Simulation summary

According to r²SCAN, SrWO4 (space group P21/c) has a linear pressure coefficient of Eg of 7.9 meV/GPa, a calculated slope of Eg versus the natural logarithm of volume of -0.43 eV, a calculated volume deformation potential of the minimum direct band gap of -0.42 eV and an inverse volume compressibility of 54.3 GPa. As measured, SrWO4 (scheelite, I41/a) has a pressure slope of the gap of 3.7 meV/GPa (direct gap) and a bulk modulus of 63 GPa (powder, ADXRD in diamond-anvil cell).
According to r2SCAN+rVV10, C6H8Cl2CuN4 (space group P-1) has a linear pressure coefficient of Eg of -130 meV/GPa, a calculated slope of Eg versus the natural logarithm of volume of 2.28 eV, a calculated volume deformation potential of the minimum direct band gap of 1.79 eV, a logarithmic derivative of the magnetic moment with respect to volume of 0.11 and an inverse volume compressibility of 17.5 GPa.
According to r²SCAN, K2Zn6O7 (space group P42/mnm) has a linear pressure coefficient of Eg of 18.4 meV/GPa, a calculated slope of Eg versus the natural logarithm of volume of -1.83 eV, a calculated volume deformation potential of the minimum direct band gap of -1.83 eV and an inverse volume compressibility of 99.4 GPa.
According to r²SCAN, tricalcium divanadate (space group R3̄m) has a linear pressure coefficient of Eg of 7.3 meV/GPa, a calculated slope of Eg versus the natural logarithm of volume of -0.71 eV, a calculated volume deformation potential of the minimum direct band gap of -0.72 eV and an inverse volume compressibility of 97.0 GPa. In experiments on Ca3V2O8 (trigonal whitlockite-related, R3c), the bulk modulus is 69 GPa (296 K, high-pressure synchrotron powder XRD).
At the r²SCAN level, Mg6MnS8 (space group Fm-3m) shows a linear pressure coefficient of Eg of -11.8 meV/GPa, a calculated slope of Eg versus the natural logarithm of volume of 0.83 eV, a calculated volume deformation potential of the minimum direct band gap of 0.59 eV, a logarithmic derivative of the magnetic moment with respect to volume of 0.32 and an inverse volume compressibility of 70.7 GPa.
According to r²SCAN, ordered Sr₀.₅Ca₀.₅HfO₃ (space group Pmc2₁) has a linear pressure coefficient of Eg of 10.4 meV/GPa, a calculated slope of Eg versus the natural logarithm of volume of -1.74 eV, a calculated volume deformation potential of the minimum direct band gap of -1.74 eV and an inverse volume compressibility of 167 GPa.
According to r2SCAN+rVV10, SrB₂Se₆ (space group Cmc2₁) has a linear pressure coefficient of Eg of -131 meV/GPa, a calculated slope of Eg versus the natural logarithm of volume of 3.41 eV, a calculated volume deformation potential of the minimum direct band gap of 3.57 eV and an inverse volume compressibility of 26.1 GPa.
At the r²SCAN level, FeSi-type osmium monosilicide shows a linear pressure coefficient of Eg of 0.2 meV/GPa, a calculated slope of Eg versus the natural logarithm of volume of -0.05 eV, a calculated volume deformation potential of the minimum direct band gap of -0.56 eV and an inverse volume compressibility of 224 GPa.
At the r²SCAN level, La₆Ti₂O₅S₈ (space group P2₁/m) shows a linear pressure coefficient of Eg of -10.5 meV/GPa, a calculated slope of Eg versus the natural logarithm of volume of 0.88 eV, a calculated volume deformation potential of the minimum direct band gap of 0.88 eV and an inverse volume compressibility of 83.8 GPa.
At the r2SCAN+rVV10 level, TlAgI₂ (space group I4/mcm) shows a linear pressure coefficient of Eg of -110 meV/GPa, a calculated slope of Eg versus the natural logarithm of volume of 2.71 eV, a calculated volume deformation potential of the minimum direct band gap of 2.71 eV and an inverse volume compressibility of 24.7 GPa.
According to r²SCAN, NaAgSe (space group P4/nmm) has a linear pressure coefficient of Eg of 28.5 meV/GPa, a calculated slope of Eg versus the natural logarithm of volume of -1.14 eV, a calculated volume deformation potential of the minimum direct band gap of -1.14 eV and an inverse volume compressibility of 40.1 GPa.
At the r²SCAN level, CaCu₄Ge (space group F4̄3m) shows a linear pressure coefficient of Eg of 4.0 meV/GPa, a calculated slope of Eg versus the natural logarithm of volume of -0.41 eV, a calculated volume deformation potential of the minimum direct band gap of -2.97 eV and an inverse volume compressibility of 102 GPa.
At the r²SCAN level, BaBiO(BO₃) (space group C2/m) shows a linear pressure coefficient of Eg of 9.3 meV/GPa, a calculated slope of Eg versus the natural logarithm of volume of -0.45 eV, a calculated volume deformation potential of the minimum direct band gap of -1.23 eV and an inverse volume compressibility of 48.4 GPa.
According to r2SCAN+U, Ag₂ZnCoF₆ (space group P2₁/c) has a linear pressure coefficient of Eg of -3.0 meV/GPa, a calculated slope of Eg versus the natural logarithm of volume of 0.30 eV, a calculated volume deformation potential of the minimum direct band gap of 0.30 eV, a logarithmic derivative of the magnetic moment with respect to volume of 0.00 and an inverse volume compressibility of 99.3 GPa.
At the r2SCAN+rVV10 level, C₁₂H₆Br₄ (space group C2/c) shows a linear pressure coefficient of Eg of -241 meV/GPa, a calculated slope of Eg versus the natural logarithm of volume of 2.54 eV, a calculated volume deformation potential of the minimum direct band gap of 2.52 eV and an inverse volume compressibility of 10.5 GPa.
At the r²SCAN level, Ag3SbS4 (space group I-42m) shows a linear pressure coefficient of Eg of 0.8 meV/GPa, a calculated slope of Eg versus the natural logarithm of volume of -0.04 eV, a calculated volume deformation potential of the minimum direct band gap of -0.04 eV and an inverse volume compressibility of 53.9 GPa.